DFT results

rSCAN run on Al2SeS in No. 156, P3m1 order with 0% unlike pairs finished: calculated electronic band gap = 1.66 eV
HSE06@PBE run on PtSn2S5Se in No. 156, +1% uniaxial strain along [0001], other dimensions held finished: calculated electronic band gap = 1.17 eV
HSE06@PBE run on spinel CdY2Se4 finished: calculated electronic band gap = 1.48 eV
PBE+D3(BJ) run on 1T-hafnium disulfide finished: calculated electronic band gap = 0.85 eV; vs experimental value: band gap = 2.06 eV (an indirect gap, at 20 K, by optical transmittance and thermoreflectance, on a single crystal)
BLYP run on C14 Laves phase Cr2Ti finished: calculated electronic band gap = 0.00 eV
PBE0 run on sodium chloride (NaCl) in No. 225, on the lattice of NaBr finished: calculated electronic band gap = 6.63 eV; vs experimental value: unstrained NaCl (Fm-3m): band gap = 9.0 eV (approximate, optical absorption)
WC run on TaN in P-6m2, on the lattice of VN finished: calculated electronic band gap = 0.00 eV; vs experimental value: unstrained TaN (ε, hexagonal B35): band gap = 0 eV (a metal, no gap)
HSE06@PBE run on HfZrO4 in No. 115 finished: calculated electronic band gap = 6.30 eV
LDA run on SnGaInMgN4 in No. 6 finished: calculated electronic band gap = 0.69 eV
r²SCAN run on ZnGeO2 in No. 129 finished: calculated electronic band gap = 1.72 eV
r²SCAN run on lead iron tantalate (Pb2FeTaO6) in No. 225, at 4 GPa finished: calculated electronic band gap = 1.10 eV
HSE06 run on CsCu2Cl3 in Cmcm finished: calculated electronic band gap = 3.69 eV; vs experimental value: CsCu2Cl3 (Cmcm): optical gap = 4.33 eV (film, 90 K, optical absorption)